Calculated properties

## CaRh<sub>3</sub>Ge<sub>2</sub> [P6/mmm], uniaxial strain ε = -1% along [0001]
HISS results
volume: 17 Å³/atom

## Mg2CdZnTe4 [Cm]
MACE-MPA-0 (machine-learned potential) results
volume: 34 Å³/atom

## Sn<sub>2</sub>HgSeTe<sub>2</sub> [Imm2]
PET-MAD-S 1.6 (machine-learned potential) results
volume: 30 Å³/atom

## V<sub>3</sub>Se<sub>4</sub>Te<sub>2</sub> [P-6m2]
rev-vdW-DF2 results
volume: 22 Å³/atom

## Ca<sub>2</sub>Ni<sub>6</sub>GaC [R-3m]
r²SCAN results
volume: 14 Å³/atom

## ordered CdS<sub>0.6</sub>Te<sub>0.4</sub> [Imm2], +0.75% biaxial strain parallel to (010)
PBEsol results
volume: 28 Å³/atom

## zincblende CdSe [F-43m], uniaxial strain ε = +0.75% along [111]
PBEsol results
volume: 28 Å³/atom
observed: unstrained CdSe (P63mc): volume = 28.05 Å³/atom (diffraction)

## Ba<sub>2</sub>CaTcO<sub>6</sub> [I4/m]
PBEsol results
remark: doubtful: the cell's symmetry or starting geometry may have kept it from a lower structure
volume: 14 Å³/atom

## NbPt [Pnma]
r²SCAN results
volume: 17 Å³/atom

## Ni<sub>3</sub>AuSn<sub>2</sub> [P6<sub>3</sub>/mmc], +1.5% biaxial strain parallel to (0001)
r²SCAN results
volume: 17 Å³/atom

## YScZr6Cu4 [Pmm2]
PBEsol results
remark: doubtful: it relaxed to a cell whose proportions differ from the given one's by over 8%
volume: 19 Å³/atom

## Pt2In [P63/mmc], +2% biaxial strain in the (0001) plane
HSE06 results
volume: 17 Å³/atom

## C<sub>6</sub>H<sub>2</sub>Cl<sub>2</sub>O<sub>4</sub> [P2<sub>1</sub>/c]
PBEsol+D3(BJ) results
volume: 11 Å³/atom
observed: volume = 12.31 Å³/atom (100 K, diffraction)

## CO2 [Pbcn], -1.5% biaxial strain in the (100) plane
PET-MAD-S 1.6+D3(BJ) (machine-learned potential) results
volume: 14 Å³/atom
observed: unstrained CO2 (Pa-3): volume = 14.82 Å³/atom (150 K, diffraction)

## Ta2Au2C [R-3m]
BEEF-vdW results
volume: 16 Å³/atom

## Pt<sub>3</sub>Ni [P4/mmm], uniaxial strain ε = -0.8% along [001]
EAM (force field) results
volume: 14 Å³/atom

## PdAl2 [Fm-3m], -1.5% biaxial strain in the (110) plane
MEAM (force field) results
volume: 15 Å³/atom

## AgSnAs [R-3m]
r2SCAN+rVV10 results
volume: 23 Å³/atom

## ordered Zr<sub>0.25</sub>Ti<sub>0.75</sub>Se<sub>3</sub> [Cm], uniaxial strain ε = -0.5% along [100]
HSE06+D3 results
volume: 22 Å³/atom

## Co [Fm-3m], -2% uniaxial strain along [001]
EAM (force field) results
volume: 11 Å³/atom
observed: unstrained Co (Fm-3m): volume = 11.13 Å³/atom (diffraction)

## Zr<sub>3</sub>Ga [Pm-3m]
PBEsol results
volume: 20 Å³/atom

## ordered MgS<sub>0.25</sub>Te<sub>0.75</sub> [R3m]
MACE-MPA-0 (machine-learned potential) results
volume: 31 Å³/atom

## Ca<sub>3</sub>Sc<sub>2</sub>O<sub>6</sub> [I4/mmm]
PBEsol results
volume: 14 Å³/atom

## MnAu<sub>3</sub>Cu [C2/c]
r²SCAN results
volume: 16 Å³/atom

## ScZrP2 [P4/mmm]
MACE-MPA-0 (machine-learned potential) results
volume: 18 Å³/atom

## Ni<sub>2</sub>AuCuSn<sub>4</sub> [P-3m1]
LDA results
volume: 18 Å³/atom

## ScSn<sub>2</sub>TaO<sub>6</sub> [Fm-3m]
MACE-MPA-0 (machine-learned potential) results
volume: 14 Å³/atom

## TaIrCo<sub>6</sub> [P4/mmm]
r²SCAN results
remark: doubtful
volume: 12 Å³/atom

## ordered ZrSe<sub>1.5</sub>Te<sub>0.5</sub> [C2/m]
r2SCAN+D3(BJ) results
volume: 27 Å³/atom

## In4AlN5 [Cm]
PBEsol results
volume: 14 Å³/atom

## HfZr<sub>2</sub>Se<sub>6</sub> [P-31c]
PET-OMat-S+D3(BJ) (machine-learned potential) results
volume: 24 Å³/atom

## CrAu<sub>5</sub> [C2/m]
optB88-vdW results
volume: 18 Å³/atom